{"formula": "CdGeN2", "sg": "R3m", "xc": "PET-OMAD-S (machine-learned potential)", "polycrystalline shear modulus in the Voigt-Reuss-Hill approximation [GPa]": 49.69, "VRH-averaged elastic modulus E [GPa]": 131.9, "second-order elastic constant C11 [GPa]": 177.2, "second-order elastic constant C12 [GPa]": 80.48, "second-order elastic constant C13 [GPa]": 89.51, "second-order elastic constant C33 [GPa]": 310.6}
{"formula": "alpha-LiMgP", "xc": "DFT-PBEsol", "polycrystalline shear modulus in the Voigt-Reuss-Hill approximation [GPa]": 43.35, "VRH-averaged elastic modulus E [GPa]": 103.5, "second-order elastic constant C11 [GPa]": 113.8, "second-order elastic constant C12 [GPa]": 27.45, "second-order elastic constant C44 [GPa]": 43.48}
{"formula": "NaN3", "sg": "R-3m", "xc": "SevenNet-0 (machine-learned potential)", "polycrystalline shear modulus in the Voigt-Reuss-Hill approximation [GPa]": 12.07, "VRH-averaged elastic modulus E [GPa]": 31.58, "second-order elastic constant C11 [GPa]": 36.16, "second-order elastic constant C12 [GPa]": 12.07, "second-order elastic constant C13 [GPa]": 19.88, "second-order elastic constant C33 [GPa]": 102.1}
{"formula": "ordered Ga0.5Al0.5N", "sg": "R-3m", "xc": "DFT-PBEsol", "polycrystalline shear modulus in the Voigt-Reuss-Hill approximation [GPa]": 181.2, "VRH-averaged elastic modulus E [GPa]": 437.2, "second-order elastic constant C11 [GPa]": 541.5, "second-order elastic constant C12 [GPa]": 124.7, "second-order elastic constant C13 [GPa]": 77.06}
{"formula": "In", "sg": "Cmce", "xc": "PET-OMAD-S (machine-learned potential)", "polycrystalline shear modulus in the Voigt-Reuss-Hill approximation [GPa]": 13.36, "VRH-averaged elastic modulus E [GPa]": 36.01, "highest phonon frequency at q = 0 for the cell used in the calculation [1/cm]": 163.4, "Poisson's ratio (Hill)": 0.348, "longitudinal sound velocity vl (polycrystalline) [km s⁻¹]": 2.905, "transverse sound velocity vt of the polycrystalline aggregate [km s⁻¹]": 1.404, "measured": "In (A6 (tetragonal), I4/mmm): longitudinal speed of sound = 2460 m/s, transverse speed of sound = 710 m/s; In (A6, I4/mmm): shear modulus = 3.68 GPa; In (I4/mmm): Young's modulus = 10.8 GPa (in tension); In (tetragonal): Poisson's ratio = 0.45 (polycrystal, derived from measured elastic moduli)"}
{"formula": "LiI", "sg": "P63mc", "xc": "DFT (LDA)", "polycrystalline shear modulus in the Voigt-Reuss-Hill approximation [GPa]": 4.92, "VRH-averaged elastic modulus E [GPa]": 13.58, "ΔE relative to the B1 phase [meV/atom]": 21.25, "Poisson's ratio (Hill)": 0.380, "longitudinal sound velocity vl (polycrystalline) [km s⁻¹]": 2.614, "measured": "LiI (Fm-3m): longitudinal speed of sound = 2.846 km/s (isotropic speed); LiI (NaCl structure, Fm-3m): shear modulus = 10.89 GPa (polycrystal, 298 K, Voigt-Reuss-Hill average of single-crystal constants, from single-crystal elastic constants), Young's modulus = 27.45 GPa (polycrystal, 298 K, Voigt-Reuss-Hill average of single-crystal constants, from single-crystal elastic constants), Poisson's ratio = 0.262 (polycrystal, 298 K, Voigt-Reuss-Hill average of single-crystal constants, from single-crystal elastic constants)"}
{"formula": "Al3PAs2", "sg": "P3m1", "xc": "PET-OMat-S+D3(BJ) (machine-learned potential)", "polycrystalline shear modulus in the Voigt-Reuss-Hill approximation [GPa]": 41.24, "VRH-averaged elastic modulus E [GPa]": 105.1, "second-order elastic constant C11 [GPa]": 140.7, "second-order elastic constant C12 [GPa]": 50.23, "second-order elastic constant C13 [GPa]": 41.29, "second-order elastic constant C33 [GPa]": 151.7}
{"formula": "Pd", "sg": "Fm-3m", "xc": "DFT-PBEsol", "polycrystalline shear modulus in the Voigt-Reuss-Hill approximation [GPa]": 51.30, "VRH-averaged elastic modulus E [GPa]": 142.1, "second-order elastic constant C11 [GPa]": 243.3, "second-order elastic constant C12 [GPa]": 186.1, "second-order elastic constant C44 [GPa]": 75.82, "Poisson's ratio (Hill)": 0.385, "measured": "shear modulus = 43 GPa (polycrystal, 298 K, coarse-grained, ultrasonic), Young's modulus = 123 GPa (polycrystal, conventional grain size), C11 = 226.2 GPa (280 K), C12 = 177.1 GPa (single crystal, 293 K, ultrasonic), C44 = 71.73 GPa (single crystal, 300 K), Poisson's ratio = 0.39 (fcc, 298 K, annealed)"}
{"formula": "SrGaGeH", "sg": "P3m1", "xc": "DFT-PBEsol", "polycrystalline shear modulus in the Voigt-Reuss-Hill approximation [GPa]": 42.48, "VRH-averaged elastic modulus E [GPa]": 100.3, "second-order elastic constant C11 [GPa]": 141.7, "second-order elastic constant C12 [GPa]": 32.91, "second-order elastic constant C13 [GPa]": 22.49, "second-order elastic constant C33 [GPa]": 65.80}
{"formula": "tetragonal BaO2", "sg": "I4/mmm", "xc": "PET-OMAD-S (machine-learned potential)", "polycrystalline shear modulus in the Voigt-Reuss-Hill approximation [GPa]": 39.10, "VRH-averaged elastic modulus E [GPa]": 100.2, "second-order elastic constant C11 [GPa]": 137.5, "second-order elastic constant C12 [GPa]": 64.81, "second-order elastic constant C13 [GPa]": 35.81, "second-order elastic constant C33 [GPa]": 141.5}
{"formula": "B3SbAs2", "sg": "Imm2", "xc": "PET-OMAD-S (machine-learned potential)", "polycrystalline shear modulus in the Voigt-Reuss-Hill approximation [GPa]": 90.13, "VRH-averaged elastic modulus E [GPa]": 216.2, "highest phonon frequency at q = 0 for the cell used in the calculation [1/cm]": 676.4, "ΔE_mix vs. F-43m BAs and F-43m BSb [meV/atom]": 33.07, "Poisson's ratio (Hill)": 0.200, "longitudinal sound velocity vl (polycrystalline) [km s⁻¹]": 6.525}
{"formula": "ZrSiO", "sg": "P4/nmm", "xc": "PET-OMAD-S (machine-learned potential)", "polycrystalline shear modulus in the Voigt-Reuss-Hill approximation [GPa]": 110.3, "VRH-averaged elastic modulus E [GPa]": 273.7, "second-order elastic constant C11 [GPa]": 308.9, "second-order elastic constant C12 [GPa]": 133.4, "second-order elastic constant C13 [GPa]": 76.59, "second-order elastic constant C33 [GPa]": 395.9}
{"formula": "rock-salt SrSe", "sg": "Fm-3m", "xc": "DFT-PBEsol", "polycrystalline shear modulus in the Voigt-Reuss-Hill approximation [GPa]": 29.25, "VRH-averaged elastic modulus E [GPa]": 72.27, "second-order elastic constant C11 [GPa]": 106.8, "second-order elastic constant C12 [GPa]": 14.82, "second-order elastic constant C44 [GPa]": 21.42}
{"formula": "antifluorite Li2S", "sg": "Fm-3m", "case": "at p = 15 GPa", "xc": "DFT-PBEsol", "polycrystalline shear modulus in the Voigt-Reuss-Hill approximation [GPa]": 43.79, "VRH-averaged elastic modulus E [GPa]": 113.8, "second-order elastic constant C11 [GPa]": 143.8, "second-order elastic constant C12 [GPa]": 69.99, "second-order elastic constant C44 [GPa]": 49.08}
{"formula": "ordered Cd0.5Hg0.5S", "sg": "P3m1", "xc": "DFT-PBEsol", "polycrystalline shear modulus in the Voigt-Reuss-Hill approximation [GPa]": 16.46, "VRH-averaged elastic modulus E [GPa]": 45.29, "second-order elastic constant C11 [GPa]": 84.75, "second-order elastic constant C12 [GPa]": 52.95, "second-order elastic constant C13 [GPa]": 44.33}
{"formula": "CoNi3Si8", "sg": "Pm-3m", "xc": "PET-OMAD-S (machine-learned potential)", "polycrystalline shear modulus in the Voigt-Reuss-Hill approximation [GPa]": 70.26, "VRH-averaged elastic modulus E [GPa]": 184.5, "highest phonon frequency at q = 0 for the cell used in the calculation [1/cm]": 421.6, "ΔE_mix vs. Fm-3m CoSi2 and Fm-3m NiSi2 [meV/atom]": -35.33, "Poisson's ratio (Hill)": 0.313, "longitudinal sound velocity vl (polycrystalline) [km s⁻¹]": 7.212}
{"formula": "hexagonal LaCl3", "sg": "P63/m", "xc": "DFT-PBEsol", "polycrystalline shear modulus in the Voigt-Reuss-Hill approximation [GPa]": 18.99, "VRH-averaged elastic modulus E [GPa]": 48.51, "second-order elastic constant C11 [GPa]": 50.55, "second-order elastic constant C12 [GPa]": 20.35, "second-order elastic constant C13 [GPa]": 30.82}
{"formula": "InAl2N3", "sg": "P3m1", "xc": "DFT-PBEsol", "polycrystalline shear modulus in the Voigt-Reuss-Hill approximation [GPa]": 84.97, "VRH-averaged elastic modulus E [GPa]": 219.2, "second-order elastic constant C11 [GPa]": 307.6, "second-order elastic constant C12 [GPa]": 107.9, "second-order elastic constant C13 [GPa]": 88.68}
{"formula": "InN", "case": "+3.6% uniaxial deformation along [11-20]", "xc": "DFT-PBEsol", "polycrystalline shear modulus in the Voigt-Reuss-Hill approximation [GPa]": 54.24, "VRH-averaged elastic modulus E [GPa]": 142.5, "total energy per atom referenced to zero strain [meV/atom]": 8.753, "applied uniaxial stress (σ > 0 for tension) [GPa]": 5.221, "Poisson's ratio (Hill)": 0.313, "longitudinal sound velocity vl (polycrystalline) [km s⁻¹]": 5.390}
{"formula": "Nb2TaCN2", "sg": "P3m1", "xc": "PET-MAD-S 1.6 (machine-learned potential)", "polycrystalline shear modulus in the Voigt-Reuss-Hill approximation [GPa]": 185.0, "VRH-averaged elastic modulus E [GPa]": 449.7, "second-order elastic constant C11 [GPa]": 504.9, "second-order elastic constant C12 [GPa]": 133.6, "second-order elastic constant C13 [GPa]": 111.0, "second-order elastic constant C33 [GPa]": 662.3}
{"formula": "Pd2CuIn", "sg": "P3m1", "xc": "PET-OMat-S (machine-learned potential)", "polycrystalline shear modulus in the Voigt-Reuss-Hill approximation [GPa]": 28.95, "VRH-averaged elastic modulus E [GPa]": 79.85, "second-order elastic constant C11 [GPa]": 128.2, "second-order elastic constant C12 [GPa]": 92.54, "second-order elastic constant C13 [GPa]": 92.15, "second-order elastic constant C33 [GPa]": 198.1}
{"formula": "Al", "xc": "PET-OMat-S (machine-learned potential)", "polycrystalline shear modulus in the Voigt-Reuss-Hill approximation [GPa]": 26.71, "VRH-averaged elastic modulus E [GPa]": 71.72, "Poisson's ratio (Hill)": 0.343, "longitudinal sound velocity vl (polycrystalline) [km s⁻¹]": 6.397, "transverse sound velocity vt of the polycrystalline aggregate [km s⁻¹]": 3.129, "Debye characteristic temperature from elastic data [K]": 411.6, "measured": "shear modulus = 24.5 GPa, Young's modulus = 69 GPa (wire), Poisson's ratio = 0.34 (face-centered cubic), longitudinal speed of sound = 6.42 km/s (polycrystal, 295 K), transverse speed of sound = 3.08 km/s (polycrystal, 293 K), Debye temperature = 385 K (calorimetric, fit at T near theta/2)"}
{"formula": "TaWC", "sg": "P3m1", "xc": "PET-OMAD-S (machine-learned potential)", "polycrystalline shear modulus in the Voigt-Reuss-Hill approximation [GPa]": 121.6, "VRH-averaged elastic modulus E [GPa]": 318.1, "second-order elastic constant C11 [GPa]": 455.4, "second-order elastic constant C12 [GPa]": 157.6, "second-order elastic constant C13 [GPa]": 196.9, "second-order elastic constant C33 [GPa]": 474.3}
{"formula": "GaAlO3", "sg": "R3m", "case": "-0.5% biaxial strain in the (0001) plane", "xc": "PBE+D3(BJ)", "polycrystalline shear modulus in the Voigt-Reuss-Hill approximation [GPa]": 47.80, "VRH-averaged elastic modulus E [GPa]": 124.8, "second-order elastic constant C11 [GPa]": 290.2, "second-order elastic constant C12 [GPa]": 158.6, "second-order elastic constant C13 [GPa]": 71.04}